Calculated properties

crystal & space group & system & functional & remark & result & lab value \\
\hline
Sn$_{3}$W$_{4}$S$_{14}$ & P312 & NSP calculation & HSE06+D3 & - & calculated E$_{g}$ 1.00 eV & - \\
Al$_{6}$TeO$_{12}$ & R$\bar{3}$ & temperature: 300, mass of: Te, mass: 54.0 & Boltzmann equation in r2SCAN, with Te's mass set to 54 & - & coherence fraction κ$_{C}$/(κ$_{P}$ + κ$_{C}$) at room temperature from r2SCAN BTE calculations with one element's mass modified 3.12 %; four-phonon contribution to the total scattering rate of heat-carrying phonons at room temperature with one element's mass modified (BTE, r2SCAN) 2.2 %; κ-weighted median phonon MFP at room temperature with mass substitution on one element (Boltzmann transport, r2SCAN meta-GGA) 50.3 nm; a-axis lattice thermal conductivity κ$_{lat}$ at room temperature with mass substitution on one element (r2SCAN, phonon BTE) 25.33 W m-1 K-1; b-axis lattice thermal conductivity at room temperature (BTE, r2SCAN) with the atomic mass of one element changed 25.33 W m-1 K-1; lattice thermal conductivity along the c axis at room temperature (BTE, r2SCAN, one element's mass modified) 28.90 W m-1 K-1 & - \\
Ca$_{9}$Pd & P6$_{3}$/mcm & wavelength: 633, thickness: 10 & r²SCAN & - & a* -1; b* 6; chroma C* 6; α$_{sol}$ (flat surface) 26 %; daylight transmittance at a film thickness of 10 nm 62 %; width of the photon-energy range with indefinite permittivity 0.00 eV & - \\
Li$_{2}$BaSiS$_{4}$ & I$\bar{4}$2m & - & PBEsol & - & calculated lowest direct bandgap 2.52 eV & - \\
Zr$_{3}$TiO$_{8}$ & I$\bar{4}$2m & - & DD-r2SCANH with spin-orbit coupling & - & DD-r2SCANH minimum direct gap minus fundamental gap 0.10 eV & - \\
HgIn2Se4 & P-42m & temperature: 600, bands: hse06, carriers: holes, doping: 19 & phonons at Γ and the response to a field (r2SCAN+rVV10) & - & zero-frequency dielectric constant ε(0) given to AMSET 13.3; effective polar optical phonon energy 17 meV & - \\
HoTaO$_{3}$ & Ima2 & - & r²SCAN & - & calculated density 10.51 g/cm^3; formation energy with respect to competing phases 39 meV per atom & - \\
In$_{7}$As$_{5}$S$_{3}$ & P3m1 & - & r2SCAN+rVV10 & - & volume 26.9 Å3/atom & - \\
CsInSb$_{4}$ & Fdd2 & - & HSE06 & - & calculated lowest direct bandgap 0.78 eV & - \\
Cs$_{8}$O & I4/m & - & r²SCAN & - & net magnetization 0.00 μB/atom & - \\
CdGe$_{6}$Te$_{7}$ & R3 & temperature: 300 & Boltzmann equation in r2SCAN+rVV10 & - & average lattice thermal conductivity at room temperature from the Boltzmann transport equation with r2SCAN 0.92 W m-1 K-1; lattice thermal conductivity along the least conductive direction at room temperature (BTE, r2SCAN) 0.67 W m-1 K-1; ratio of κ$_{L}$ in the most conductive direction to that in the least conductive at room temperature (Boltzmann transport, r²SCAN) 1.54; mean relative spectral width of the phonon modes at room temperature from Boltzmann transport theory at the r²SCAN level 2.90 % & - \\
AgZnBeAlSe$_{4}$ & I$\bar{4}$ & (110) slab & r²SCAN & - & E$_{surf}$ 0.59 J/m2 & - \\
lanthanum tungsten nitride & R3c & - & r2SCANh & - & volume 12.9 Å3/atom & - \\
Ba$_{7}$Bi$_{8}$O$_{24}$ & I$\bar{4}$ & - & r²SCAN & - & net magnetization 0.00 μB/atom & - \\
Y$_{4}$Rh$_{7}$As$_{6}$ & Im$\bar{3}$m & - & r²SCAN & - & shear modulus 64 GPa; Young's modulus of elasticity 168 GPa & - \\
NaMoO$_{2}$ & P6$_{3}$/mmc & temperature: 300 & r2SCAN+U & without scattering by spins & lattice thermal conductivity along the most conductive direction at room temperature (BTE, r2SCAN+U) 20.28 W m-1 K-1; κ$_{l}$,avg (300 K, isotopically pure, BTE, r²SCAN+U) 15.74 W m-1 K-1; κ$_{L}$ along a at room temperature (BTE, r2SCAN+U) 20.28 W m-1 K-1; lattice thermal conductivity along the b axis at room temperature (BTE, r2SCAN+U) 20.28 W m-1 K-1; r²SCAN+U Boltzmann transport lattice thermal conductivity κ$_{lat}$ along [001] at room temperature 3.78 W m-1 K-1 & - \\
Ta3WN4 & P-6m2 & - & r²SCAN & - & heat of formation -1.05 eV/atom & - \\
lutetium oxyfluoride & F$\bar{4}$3m & temperature: 300, grain: 20 & r²SCAN & - & phonon thermal conductivity along the c axis at room temperature from r2SCAN Boltzmann transport calculations 11.54 W m-1 K-1 & - \\
FeGaRh$_{2}$O$_{6}$ & Pc & - & r2SCAN+U with independent particles and r2SCAN+U's gap, at long wavelengths & - & static birefringence Δn (IPA) 0.047; independent-particle refractive index in the long-wavelength limit 2.96 & - \\
Mg$_{4}$RhPt & I422 & spin-orbit: if heavy & the Boltzmann equation for a metal (on r2SCAN's electron-phonon coupling, with PBEsol's spin-orbit correction) & - & resistivity due to phonon scattering at room temperature, calculated with the r2SCAN functional and any correction for spin-orbit interaction 6.67 μΩ-cm; r2SCAN electron-phonon resistivity at room temperature in the lowest-resistivity direction, including any SOC correction 5.35 μΩ-cm; resistivity anisotropy ρ$_{max}$/ρ$_{min}$ (r2SCAN, with any spin-orbit correction) 2.48; r2SCAN electron mean free path at room temperature, including any spin-orbit correction 22.2 nm; Drude relaxation time at room temperature 23.2 fs; line resistivity at 8 nm linewidth and 300 K (square cross-section, r2SCAN with any spin-orbit coupling correction) 22.7 μΩ-cm & - \\
TaOsAs & Pnma & (112) slab & r2SCAN+rVV10 & - & vacuum work function 4.67 eV & - \\
Mn$_{7}$Ni$_{4}$Al$_{5}$ & P$\bar{4}$3m & - & r2SCAN, at 300 K with vibrations & - & equilibrium volume at room temperature (r2SCAN + phonons) 13.10 Å3/atom & - \\
NdInO3 & P63cm & - & HSE06 & 4f levels left out & calculated E$_{g}$ 3.60 eV & NdInO3 (Pnma): optical gap = 4.13 eV (powder, diffuse reflectance) \\
LiVMo2Se6 & P63/mcm & temperature: 300 & Boltzmann equation in PET-MAD, on a structure that the potential relaxed and DFT didn't & - & average phonon thermal conductivity at room temperature from Boltzmann transport with an ML potential 11.46 W m-1 K-1; κ$_{L}$ along the highest-κ$_{L}$ direction (BTE, MLIP, 300 K) 16.74 W m-1 K-1; smallest principal value of the MLIP-based BTE lattice thermal conductivity tensor at room temperature 0.89 W m-1 K-1; max/min LTC anisotropy at room temperature (MLIP-BTE) 18.80; directionally averaged lattice thermal conductivity κ$_{L}$ of the isotopically pure crystal at room temperature from the phonon BTE with an ML potential 12.39 W m-1 K-1; average phonon linewidth as a percentage of frequency at room temperature from a BTE calculation with a machine learning potential (MLP) 1.65 % & - \\